First-principles data

## zirconium nickel germanide ZrNiGe in P-62m, #189
GGA-PBEsol results
volume: 15.2 Å³/atom

## AlGa7As7Sb in R3m, #160
PET-MAD-S 1.6+D3(BJ) (machine-learned potential) results
volume: 23.2 Å³/atom

## CdSiBi2 in I-42d, #122
GGA-PBEsol results
volume: 33.0 Å³/atom

## titanium selenide Ti2Se in P6_3/mmc, #194, -2.4% equibiaxial strain in (0001)
r²SCAN results
volume: 16.9 Å³/atom
experimental value: unstrained Ti2Se (Pnnm): volume 16.46 Å³/atom (diffraction)

## calcium nickel boride CaNi3B in P4mm, #99
HSEsol results
volume: 12.1 Å³/atom

## NbWSSe3 in P3m1
rVV10 results
volume: 21.4 Å³/atom

## In2SnI4 in C2/m, at 1.5 GPa
r²SCAN results
volume: 37.2 Å³/atom

## V4CN in P-3m1, #164
r2SCAN+SOC results
volume: 10.6 Å³/atom

## tin magnesium selenide SnMgSe2 in P6_3mc, #186, under uniaxial strain of +1.6% in the [1-100] direction
rVV10 results
volume: 29.4 Å³/atom

## Hf8Rh2AgAu in I4/mmm
MACE-MPA-0 (machine-learned potential) results
volume: 19.6 Å³/atom

## CdHgC4N4S4 in I-4
r²SCAN results
volume: 20.5 Å³/atom

## Al2GaP2As in P3m1, #156, +1.5% equibiaxial strain in (0001)
r²SCAN results
volume: 21.7 Å³/atom

## strontium zinc tin germanide SrZn2SnGe in I4mm, #107
r²SCAN results
volume: 22.5 Å³/atom

## Ge3Si in P3m1, #156, +1% equibiaxial strain in (0001)
AM05 results
volume: 22.7 Å³/atom

## francium potassium bromide Fr2KBr3 in P-3m1, #164
PET-MAD-S 1.6 (machine-learned potential) results
volume: 45.8 Å³/atom

## silver gallium aluminum telluride AgGa4AlTe8 in P-42m, #111
LDA results
volume: 29.1 Å³/atom

## MoIrCuAl3 in P2/m
r²SCAN results
volume: 17.1 Å³/atom

## potassium calcium iridium hydride KCaIrH6 in F-43m, #216
r2SCAN+SOC results
volume: 11.9 Å³/atom

## hexagonal zirconium monoxide
r²SCAN results
volume: 12.9 Å³/atom
experimental value: ZrO (Fm-3m): volume 12.33 Å³/atom (diffraction)

## TeCl3 in Cm, #8
rVV10 results
volume: 29.4 Å³/atom

## AlGaB2As4 in Amm2, #38
GGA-PBEsol results
volume: 17.9 Å³/atom

## LiSc2In in Cmcm
GGA-PBEsol results
volume: 20.9 Å³/atom

## Ge2C3 in I-4m2, #119
MACE-MPA-0 (machine-learned potential) results
volume: 10.9 Å³/atom

## intermetallic SrCaAu2Zn2 in C2/m, #12
GGA-PBEsol results
volume: 22.6 Å³/atom

## gallium aluminum nitride GaAl2N3 in Imm2, #44, under 10 GPa pressure
GGA-PBEsol results
volume: 10.3 Å³/atom

## indium antimonide-IV in Cmcm, #63, under uniaxial strain of +2.4% in the [001] direction
MACE-MPA-0 (machine-learned potential) results
remark: doubtful: it relaxed to a cell whose proportions differ from the given one's by over 8%
volume: 29.9 Å³/atom
experimental value: unstrained InSb (F-43m): volume 34.12 Å³/atom (diffraction)

## AgAl in P4/nmm
PET-OMAD-S (machine-learned potential) results
volume: 16.3 Å³/atom
experimental value: AgAl (R-3m): volume 17.18 Å³/atom (diffraction)

## pyrite-type silica, under 1.5 GPa pressure
BKS (force field) results
volume: 7.1 Å³/atom
experimental value: SiO2 (P3121) at ambient pressure: volume 12.56 Å³/atom (diffraction)

## zirconium gallium phosphide Zr2GaP in R-3m, #166
PET-MAD-S 1.6 (machine-learned potential) results
volume: 19.5 Å³/atom

## magnesium cadmium selenide MgCdSe2 in P4/mmm, #123
r²SCAN results
volume: 21.9 Å³/atom

## titanium diselenide (TiSe2) in P6_3mc, #186
r2SCAN+rVV10 results
volume: 22.4 Å³/atom
experimental value: TiSe2 (P-3m1): volume 21.80 Å³/atom (diffraction)

## CoNi2 in I4/mmm, +0.5% biaxial strain in the (001) plane
optB88-vdW results
volume: 10.8 Å³/atom